Computed values

crystal	space group	system	method	remark	calculated VBM–CBM gap [eV]	expt.
monoclinic Ir$_{3}$TiAl$_{4}$	P2/m, no. 10	constrained to the Ir$_{3}$CuAl$_{4}$ lattice	LDA (VWN)	-	0.00	-
beta-vanadium(V) oxide	-	+3% [010] uniaxial strain, lateral dimensions fixed	HSE06+D3(BJ)	-	2.70	unstrained V2O5 (orthorhombic layered (Pmmn)): optical gap 2.3 eV (single crystal, 300 K, transmission EELS)
trigonal AgAuNiSn	P3m1, no. 156	pressurized to 5 GPa	rSCAN	-	0.00	-
Cu3S2Se	P-4m2	-	DFT-HSE06	-	0.00	-
La2CoPtO6	P21/c	no spin	DFT-PBEsol	-	0.00	-
Rb3KCa2Pb2	Pm	+1.5% biaxial strain in the (100) plane, other dimensions held	MS0	-	0.00	-
CoPd3GeSi3	Pm	-	WC	-	0.00	-
monoclinic Sn$_{3}$O$_{4}$ (tritin tetroxide)	P2$_{1}$/c, no. 14	+0.75% uniaxial strain parallel to [001]	DFT-HSE06	-	2.45	Sn3O4 (P21/c): band gap 2.61 eV (nanostructure, diffuse reflectance)
hexagonal close-packed aluminum	-	+1.6% uniaxial strain parallel to [0001]	r2SCAN+D3(BJ)	-	0.00	unstrained Al (phase not stated): band gap 0 eV (a metal, no gap)
Pb5SnSe3S3	P4/mmm	-	DFT-r2SCAN	doubtful: so small a gap may close between the k-points	0.09	-
trigonal Sr$_{3}$Cu$_{2}$Zn$_{2}$As$_{4}$	P$\bar{3}$m1, no. 164	-	OFR2	-	0.00	-
monoclinic Y$_{4}$Au$_{4}$SiGe$_{3}$	Cm, no. 8	-	DFT-HSE06	-	0.00	-
trigonal MgHg$_{5}$S$_{2}$Te$_{4}$	P3m1, no. 156	+2.4% equibiaxial strain in (0001)	DFT-r2SCAN	-	0.00	-
AgTaO3	C2/m	-	SCAN	-	2.00	-
triclinic P$_{4}$Ta$_{2}$O$_{11}$	P$\bar{1}$, no. 2	-	HSE12s	-	3.37	-
tetragonal Hf$_{2}$Ge	I4/mcm, no. 140	+0.5% uniaxial strain parallel to [001]	HSE12s+SOC	-	0.00	unstrained Hf2Ge (I4/mcm): band gap 0 eV (metallic, no gap)
cubic GeTiO$_{3}$	Pm$\bar{3}$m, no. 221	-	QSGW	-	3.41	-
cubic perovskite rubidium manganese trichloride	-	-	DSH	-	7.06	-
Ga4NP2As	Cm	+3% uniaxial strain along [001], other dimensions held	DFT-HSE06	-	0.23	-
NbV2Si	Ama2	+1% biaxial strain in the (100) plane, other dimensions held	DFT-HSE06	-	0.00	-
antifluorite rubidium monoxide	-	pressurized to 1.5 GPa	evGW@r2SCAN	-	3.70	-
monoclinic KNaZn$_{3}$O$_{4}$	Cm, no. 8	-	DFT-HSE06	-	2.83	-
CaOF	C2/m	+3.6% biaxial strain in the (001) plane, other dimensions held	DFT-HSE06	-	5.55	-
tetragonal GdVO$_{4}$ (gadolinium vanadate)	I4$_{1}$/amd, no. 141	+1.5% equibiaxial strain in (100)	DFT-r2SCAN	-	3.23	-